Crystal & Symmetry & Case & Theory & Remark & Result & measured \\
\hline
Si$_{6}$C$_{3}$SnGe$_{2}$ & Cm, No. 8 & - & DFT-PBE & - & density of states N(E) averaged over approximately E$_{F}$ ± 0.4 eV 0.081 states/eV per atom; arithmetic mean of the Voigt and Reuss shear moduli 72.27 GPa; aggregate Young's modulus Y (VRH) 174.9 GPa; maximum phonon frequency at Γ (simulation cell) 708.8 cm-1; mixing enthalpy with respect to R3m Si$_{2}$CSn and R3m Si$_{2}$CGe -3.576 meV/atom; polycrystalline Poisson's ratio ν (Hill average) 0.210 & - \\
ZrHfBa$_{2}$O$_{6}$ & P4/mmm, No. 123 & Nb$_\text{Hf}$ center, on 1 of 4 sublattice sites & PET-OMat-S (machine-learned potential) & - & energy of substitution 2.90 eV & - \\
layered NbLiO$_{2}$ & - & (11$\bar{2}$0) surface plane, film 7.3 angstroms in thickness & DFT-PBEsol & doubtful: it includes the strain energy of another functional's geometry & surface energy σ 2.63 J/m2 & - \\
B27 TiSi & - & (010) surface plane, film 3.6 angstroms in thickness & DFT (LDA) & - & average nearest-neighbor distance 2.454 Å; geometric slab thickness excluding atomic radii 2.083 Å; shortest interatomic distance 2.369 Å & - \\
Al2PAs & P-4m2 & - & GFN1-xTB (tight binding) & - & maximum phonon frequency at Γ (simulation cell) 389.3 cm-1 & - \\
SnCdCu$_{2}$O$_{4}$ & C2/m, No. 12 & - & optB88-vdW & doubtful: it includes the strain energy of another functional's geometry & formation energy per atom -1.15 eV atom⁻¹ & - \\
Ti3C2F & P-4m2 & - & DFT-PBEsol & - & C$_{33}$ 236.2 GPa; C$_{44}$ 65.73 GPa & - \\
Mn$_{3}$Co$_{3}$Fe$_{2}$ & Pmmm, No. 47 & - & MEAM (force field) & - & volume per atom 11.6 Å³ per atom & - \\
rock-salt GaN & Fm-3m & neutral N interstitial, 32-atom cell, Ga-rich & DFT (LDA) & doubtful: it includes the strain energy of another functional's geometry & ΔE$_{f}$ 2.45 eV & - \\
CrBr$_{3}$ & R$\bar{3}$, No. 148 & isolated sheet, 2 monolayers & DFT (LDA) & - & EA 5.05 eV & - \\
NiRuSi$_{4}$ & P4/mmm, No. 123 & (101) surface plane, film 12.7 angstroms in thickness & DFT-PBE & doubtful: the cells may differ in a second way, such as a distortion that only some of them made, so their differences needn't come from the stated change & density of states N(E) averaged over approximately E$_{F}$ ± 0.2 eV 0.324 states/eV per atom & - \\
Ta & Im$\bar{3}$m, No. 229 & (110) surface plane, film 13.9 angstroms in thickness & DFT-PBEsol & - & work function φ 4.85 eV & work function = 4.8 eV (bcc, (110) face) \\
Sb$_{4}$Se$_{3}$Te$_{3}$ & Pm, No. 6 & As$_\text{Te}$ center (site 1 of 3), on 1 of 12 sublattice sites & PBE+D3(BJ) & - & lattice constant a 7.191 Å; unit cell dimension b 4.117 Å; unit cell dimension c 9.935 Å; average nearest-neighbor distance at the 6-coordinate dopant site 2.961 Å; change in average atomic volume -1.842 % & - \\
CuSnO$_{2}$ & Pm, No. 6 & neutral V$_\text{Cu}$ center (site 1 of 3), 24 atoms per supercell & DFT-PBE & doubtful: the average over energy may be far from the value at the Fermi level itself, and can even change the other way & density of states N(E) averaged over approximately E$_{F}$ ± 0.4 eV 0.405 states/eV per atom & - \\
InGaAsBi & R3m, No. 160 & Pb$_\text{In}$ center, on 1 of 7 sublattice sites & PBE+D3 & - & computed energy of the lowest unoccupied state relative to the highest occupied state 0.000 eV & - \\
Bi2Sb2SeTe5 & - & sheet & DFT-PBE & doubtful & ionisation energy 5.12 eV & - \\
Al$_{4}$GeO$_{8}$ & C2/m, No. 12 & (001) surface plane, film 22.7 angstroms in thickness & DFT-PBEsol & - & average nearest-neighbor distance 1.794 Å; geometric slab thickness excluding atomic radii 21.91 Å; shortest interatomic distance 1.718 Å & - \\
RuZrO$_{4}$ & Cmmm, No. 65 & neutral V$_\text{Ru}$ center, 24 atoms per supercell & DFT-PBE & doubtful: the moment doesn't fit the electron count, so bands are partly filled on this k-mesh & total magnetic moment per cell 0.933 μ_B; largest local magnetic moment (spin contribution) 1.114 μ_B & - \\
Ti$_{2}$ZrHfSe$_{8}$ & Pm, No. 6 & neutral V$_\text{Ti}$ center (site 1 of 2), 24 atoms per supercell & DFT-PBE & - & average outward displacement of the defect's nearest neighbors -0.120 Å; maximum change in position of a host atom 1.335 Å & - \\
CdPbTe$_{2}$ & R$\bar{3}$m, No. 166 & (11$\bar{2}$0) surface plane, film 4.4 angstroms in thickness & DFT-PBEsol & - & ionisation energy 4.92 eV & - \\
Mg3Cd2Be2ZnS8 & P2 & - & DFT-r2SCAN & - & theoretical density 3.223 g/cc; average nearest-neighbor distance 2.299 Å; lattice constant a 5.424 Å; unit cell dimension b 11.00 Å; unit cell dimension c 5.504 Å; cell angle beta (conventional cell) 90.10 deg & - \\
B$_{3}$NP$_{2}$ & Imm2, No. 44 & - & DFT-r2SCAN & - & formation energy per atom -0.43 eV atom⁻¹ & - \\
MoTiN$_{2}$ & P$\bar{6}$m2, No. 187 & (11$\bar{2}$0) surface plane, film 7.2 angstroms in thickness & r2SCAN+rVV10 & - & work function φ 4.21 eV & - \\
galena (PbS) & - & (110) surface plane, film 8.3 angstroms in thickness & DFT-PBE & - & EA 3.26 eV & PbS (Fm-3m): electron affinity = 4.6 eV (300 K) \\